Calculated properties

HSE06 run on HfTaAl (space group P63/mmc) finished: volume = 18.3 Å³ per atom
MS2 run on B2 PdCu finished: volume = 13.0 Å³ per atom [measured: volume = 13.34 Å³/atom (diffraction)]
rigid-ion Morse (force field) run on SrSnO3 (space group Imma), at 2.5 GPa finished: volume = 13.2 Å³ per atom [measured: SrSnO3 (Pnma) at ambient pressure: volume = 13.13 Å³/atom (diffraction)]
EAM (force field) run on Pt6AgAu (space group P4/mmm, tetragonal), under biaxial strain of +1.5% in the (001) plane finished: volume = 15.4 Å³ per atom
r2SCAN run on Ca3SiO (space group Imma, orthorhombic), uniaxial [010] strain of +1% finished: volume = 21.0 Å³ per atom [measured: unstrained Ca3SiO (Pnma): volume = 20.98 Å³/atom (diffraction)]
r2SCAN run on Ba2BiSbO6 (space group R-3, rhombohedral) finished: volume = 15.7 Å³ per atom [measured: volume = 15.66 Å³/atom (diffraction)]
r2SCAN run on Y3ZnN (space group P4/mmm) finished: volume = 20.9 Å³ per atom
PBEsol run on Pb3GeS3Se (space group R3m) finished: volume = 24.6 Å³ per atom
HISS run on CoPt7 (space group Fm-3m, cubic), under biaxial strain of +2% in the (001) plane (remark: doubtful) finished: volume = 15.1 Å³ per atom
vdW-DF-C09 run on Ga2TaSbO8 (space group Cmmm, orthorhombic), under 6 GPa pressure finished: volume = 10.8 Å³ per atom
mBEEF run on SrAg2GeO4 (space group I222) finished: volume = 15.2 Å³ per atom
PBEsol run on Nb2PtNi (space group P21/m, monoclinic) finished: volume = 14.9 Å³ per atom
PET-OMat-S (machine-learned potential) run on CsCoS2 (space group Immm) (remark: doubtful: it relaxed to a cell whose proportions differ from the given one's by over 8%) finished: volume = 28.8 Å³ per atom
r2SCAN+rVV10 run on ZrTi3Co2Ni2Ge4 (space group Pm, monoclinic), under 1.5 GPa pressure finished: volume = 13.9 Å³ per atom
SevenNet-l3i5 (machine-learned potential) run on Mg4SSe2Te (space group Pmm2, orthorhombic), under 2 GPa pressure finished: volume = 26.3 Å³ per atom
PBEsol run on cadmium orthogermanate (space group Pbam, orthorhombic) finished: volume = 11.6 Å³ per atom [measured: Cd2GeO4 (Pnma): volume = 13.54 Å³/atom (diffraction)]